Computed values

LAK predicts that lithium gallium oxide (P4/mmm) (+0.8% uniaxial strain along [001]) has a hole conductivity effective mass (directional harmonic mean) of 1.276 m_0, a strain energy Es of 0.575 meV atom⁻¹ and an applied uniaxial stress (σ > 0 for tension) of 4.109 GPa.
GGA-PBEsol gives diruthenium phosphide (Pnma) (+1% biaxial strain in the (001) plane) a longest Ru bond length in the first coordination shell of 2.526 Å and a strain perpendicular to the (001) plane of -1.153 %.
GGA-PBEsol predicts that Ni6BSi2 (P-62m) (+0.8% uniaxial strain along [0001]) has an electronic DOS in a window of about ±0.2 eV centered on the Fermi energy of 0.433 states/eV per atom, a strain energy Es of 0.142 meV atom⁻¹ and an applied uniaxial stress (σ > 0 for tension) of 0.665 GPa.
PBE+D3(BJ) predicts that B2 silver(I) chloride has a direction-averaged optical dielectric constant of 6.021, an orientationally averaged refractive index in the long-wavelength limit of 2.454 and an extraordinary minus ordinary refractive index of 0.000. In the lab, AgCl (Fm-3m) shows an electronic permittivity of 3.97 (low temperature) and a refractive index of 2.071 (at 589.3 nm).
LDA predicts that VTiBa2S6 (P-3m1) (-0.75% biaxial strain in the (11-20) plane) has a cell volume per atom of 20.4 Å^3/atom.
GGA-PBEsol predicts that Hf5CN4 (R-3m) (-1.5% biaxial strain in the (0001) plane) has an electronic DOS in a window of about ±0.2 eV centered on the Fermi energy of 0.269 states/eV per atom.
GGA-PBE predicts that anti-Ruddlesden-Popper Ca4Sb2O has a hole conductivity effective mass (directional harmonic mean) of 0.263 m_0.
GGA-PBEsol predicts that Ta3W2Pt5 (P4/mmm) (-1.5% biaxial strain in the (001) plane) has a strain perpendicular to the (001) plane of 1.365 %.
GLLB-SC gives a 2D form of In4TeSeS2 an electron effective mass m* of 0.24 m_0.
SevenNet-0 (machine-learned potential) gives Ni2CoMo (Pmmm) (remark: not the ground state) a cell volume per atom of 12.0 Å^3/atom.
HSE06@PBE gives aluminum nitride (Fm-3m) a theoretical Eg of 5.97 eV. Experimentally, AlN (P63mc) has a band gap of 6.02 eV.
PBE+U gives Ni2V3Sr5O15 (P-3m1) a ΔHf of -2.56 eV atom⁻¹.
GGA-PBE predicts that GaSbO4 (P3121) has a crystallographic density Dx of 4.330 g cm⁻³, a mean nearest-neighbour distance of 1.866 Å, an a-axis length of 5.280 Å, a lattice constant c of 12.17 Å and a ⟨d⟩ from the Sb site to its 4 NNs of 1.902 Å. In the lab, GaSbO4 (tetragonal, P42/mnm) shows a density of 6.57 g/cm³ (powder, from lattice parameters, X-ray density).
GGA-PBEsol gives Bi3Au (P4/mmm) a cell volume per atom of 30.1 Å^3/atom.
GGA-PBEsol predicts that CuRh2O4 (Fd-3m) (at 3 GPa) has a magnetic moment of 0.11 μB/atom.
MACE-MPA-0 (machine-learned potential) predicts that VNbTa2O10 (Pm) has a cell volume per atom of 13.9 Å^3/atom.
MS2 predicts that magnesium plumbide (Fm-3m) (at 4 GPa) has an electronic DOS in a window of about ±0.2 eV centered on the Fermi energy of 0.081 states/eV per atom.
r²SCAN gives Fe3CoPt3Ni5 (Pmmm) an electronic DOS in a window of about ±0.4 eV centered on the Fermi energy of 0.560 states/eV per atom, a spin polarisation in the vicinity of the Fermi level of -46.69 % and a max. atomic spin moment ms of 3.282 μB.
WC predicts that ZnCdMg2O4 (R3m) has a theoretical Eg of 1.51 eV.
GFN1-xTB (tight binding) gives PbSi2N4 (I-42d) (remark: doubtful) a hole conductivity effective mass (directional harmonic mean) of 1.887 m_0.
MACE-MPA-0 (machine-learned potential) gives Ge3Si7 (R3m) a Hill-averaged shear modulus GH of 46.87 GPa, a polycrystalline Young's modulus (Hill) of 118.2 GPa, an elastic stiffness coefficient c11 of 155.8 GPa, an elastic stiffness coefficient c12 of 51.84 GPa, an elastic stiffness coefficient c13 of 40.55 GPa and an elastic stiffness coefficient c33 of 165.4 GPa.
GW (G₀W₀@PBE) gives calcite-type GaBO3 (R-3c) a theoretical minimum direct energy gap of 6.039 eV.
PET-OMat-S (machine-learned potential) gives GaAl3N4 (P-43m) (-0.8% biaxial strain in the (001) plane) a strain energy Es of 1.234 meV atom⁻¹ and a half-trace of the in-plane stress tensor (compression negative) of -2.314 GPa.
SevenNet-0 (machine-learned potential) predicts that Zn5Se3Te2 (Imm2) has a cell volume per atom of 25.9 Å^3/atom.